First-principles data

Measurements on Cs2SO4 (Pnma) find a formation enthalpy of -1443 kJ/mol (298 K). We ran HSE06+D3 on cesium sulfate (Pnma) and found that its E$_{form}$ is -2.06 eV per atom. When CuI (F-43m) is measured, the band gap is 2.95 eV (298 K). We ran r2SCAN0 on γ-copper(I) iodide and found that its calculated band gap E$_g$ is 3.63 eV. We ran revTPSS on cerium tritelluride (Cmcm) and found that its spin moment per Ce atom is 0.80 μ_B. As measured, SrO (Fm-3m) has a volume of 17.18 Å³/atom (diffraction). We ran r2SCAN+D4 on rocksalt strontium oxide (Fm$\bar{3}$m) and found that its mean atomic volume is 17.1 Å³ per atom. When PbHfO3 (Pbam) is calculated with r2SCAN0 (remark: of the electrons alone, at long wavelengths), the index of refraction is 2.23 and the Δn is 0.0335. When Ir3Ge7-type molybdenum antimonide is calculated with DFT (LDA), the E$_{form}$ is -0.06 eV per atom. We ran RPA on LuAu$_2$ (I4/mmm) (at the r²SCAN equilibrium geometry) and found that its cohesive energy is 4.37 eV per atom. Measurements on OsS2 (Pa-3) find an optical gap of 2.0 eV (pyrite, polycrystal). We ran CAM-B3LYP on pyrite-type OsS2 (Pa-3) (on the r2SCAN structure) and found that its calculated band gap E$_g$ is 3.43 eV. When Li$_2$EuGeS$_4$ (I$\bar{4}$2m) (at the r²SCAN equilibrium geometry) is calculated with r2SCANh, the calculated direct gap E$_g$^dir is 1.42 eV. We ran HSEsol on A15 Nb3Al (Pm-3n) and found that its mean atomic volume is 16.9 Å³ per atom. Experiment gives CuGaS2 (I-42d) a highest zone-centre phonon of 372 cm⁻¹ (chalcopyrite, Raman spectroscopy). We ran LAK on chalcopyrite copper gallium sulfide (I$\bar{4}$2d) (remark: without LO-TO splitting) and found that its highest phonon wavenumber at q = 0 (without LO–TO splitting) is 351 1/cm. In experiments on BiI3 (R-3), the formation enthalpy is -151 kJ/mol (298 K). When rhombohedral bismuth triiodide (R$\bar{3}$) is calculated with DFT (r2SCAN), the E$_{form}$ is -0.54 eV per atom. When BaTe$_4$O$_9$ (C2/c) is calculated with r2SCAN+D3, the E$_{form}$ is -1.49 eV per atom. In the lab, Cd (P63/mmc) shows a shear modulus of 25.1 GPa, a Young's modulus of 50 GPa (hcp), a Poisson's ratio of 0.3 (isotropic), a C11 of 110 GPa (hexagonal, single crystal, 293 K, isothermal), a C12 of 39.5 GPa (hcp, single crystal, 300 K, adiabatic) and a C13 of 40.3 GPa (hcp (Mg type), single crystal). We ran DFT (PBEsol) on hcp cadmium and found that its shear modulus (isotropic average) is 22.6 GPa, its isotropic Young's modulus is 59.9 GPa, its effective isotropic Poisson ratio is 0.327, its stiffness matrix element C11 is 116 GPa, its stiffness matrix element C12 is 51.6 GPa and its stiffness matrix element C13 is 44.0 GPa. As measured, CdCr2S4 (Fd-3m) has an optical gap of 1.6 eV (spinel, 298 K). When spinel cadmium chromium sulfide (Fd$\bar{3}$m) (at the r²SCAN equilibrium geometry) is calculated with HISS, the calculated band gap E$_g$ is 2.49 eV. Experimentally, Na2ZnSn2S6 (Fdd2) has a band gap of 2.71 eV (orthorhombic). We ran DD-r2SCANH with spin-orbit coupling on Na$_2$ZnSn$_2$S$_6$ (Fdd2) (after r2SCAN+rVV10 structural relaxation) and found that its calculated band gap E$_g$ is 3.56 eV. When Ni3S4 (Fd-3m) is measured, a = 9.46 Å (cubic). When trinickel tetrasulfide (Fd$\bar{3}$m) is calculated with r2SCAN+D4, the lattice constant a is 9.375 Å. Measurements on LaBr3 (P63/m) find a volume of 30.98 Å³/atom (diffraction). We ran revPBE+D3 on hexagonal lanthanum bromide and found that its mean atomic volume is 30.4 Å³ per atom. When Cd3P2 (P42/nmc) is measured, the band gap is 0.5 eV (tetragonal, approximate value). When tetragonal cadmium phosphide is calculated with r2SCANh, the calculated band gap E$_g$ is 0.84 eV. In experiments on Ba(Co0.5W0.5)O3 (alloy, Fm-3m), the static permittivity is 19 (ceramic, at microwave frequency). We ran PBE+U on Ba2CoO6W (Fm-3m) and found that its static dielectric constant κ is 28.1. Experimentally, LaFeO3 (Pnma) has a saturation moment per atom of 0.0088 μB (orthorhombic perovskite, single crystal, in a saturating field, weak ferromagnetic moment of canted antiferromagnet). We ran DFT (PBE) on orthorhombic LaFeO3 (Pnma) (remark: in its own antiferromagnetic order) and found that its magnetic moment is 0.00 μ_B/atom. Experiment gives FeOCl (Pmmn) a volume of 16.47 Å³/atom (diffraction). We ran DFT (PBEsol) on iron oxychloride (Pmmn) and found that its mean atomic volume is 16.4 Å³ per atom. When LiSAF (P$\bar{3}$1c) is calculated with r2SCAN+D4, the B$_0$ is 67 GPa. Measurements on PdH (Fm-3m) find a bulk modulus of 130 GPa (298 K, DAC XRD compression). When palladium hydride (Fm$\bar{3}$m) is calculated with DFT (PBEsol), the B$_0$ is 203 GPa. As measured, Os (P63/mmc) has a longitudinal speed of sound of 5750 m/s, or 5.75 km/s (polycrystal, 293 K), a transverse speed of sound of 3340 m/s, or 3.34 km/s (hcp) and a Debye temperature of 500 K (low-temperature value). We ran DFT (PBEsol) on hcp osmium and found that its v$_L$ is 5.97 km s⁻¹, its shear sound velocity is 3.53 km s⁻¹ and its Debye characteristic temperature is 484 K. In experiments on Zn4Si2O7(OH)2·H2O (Imm2), the volume is 11.48 Å³/atom (diffraction). When hemimorphite (Zn$_4$Si$_2$O$_7$(OH)$_2$·H$_2$O) is calculated with BLYP, the mean atomic volume is 12.3 Å³ per atom. In experiments on Sr4V2O4(Se2O5)(SeO3)4 (Fdd2), the band gap is 2.66 eV (powder, UV-vis diffuse reflectance). When Sr4V2O4(Se2O5)(SeO3)4 (Fdd2) is calculated with hybrid DFT (HSE06), the calculated direct gap E$_g$^dir is 4.24 eV. When B2 YCu is calculated with MACE-MPA-0 (a learned potential that was trained on PBE), at its own relaxed structure and not DFT's, the mean atomic volume is 21.3 Å³ per atom. When Sb5O7I (P21/c) is measured, the optical gap is 3.3 eV (2MC, single crystal, 298 K, optical absorption edge). When Sb5O7I (P21/c) (on the r2SCAN+rVV10 structure) is calculated with B3LYP, the calculated direct gap E$_g$^dir is 3.99 eV. When AsI3 (R-3) is measured, the volume is 40.19 Å³/atom (diffraction). When arsenic triiodide (R$\bar{3}$) is calculated with vdW-DF2, the mean atomic volume is 44.8 Å³ per atom. Experiment gives SbAs (R-3m) a volume of 25.35 Å³/atom (diffraction). When antimony arsenide (R3m) is calculated with rVV10, the mean atomic volume is 28.0 Å³ per atom. We ran hybrid DFT (HSE06) on NaCeP2Se6 (P21/c) and found that its lattice constant a is 12.664 Å, its b-axis length is 7.794 Å, its lattice constant c is 11.779 Å and its beta is 114.08 deg.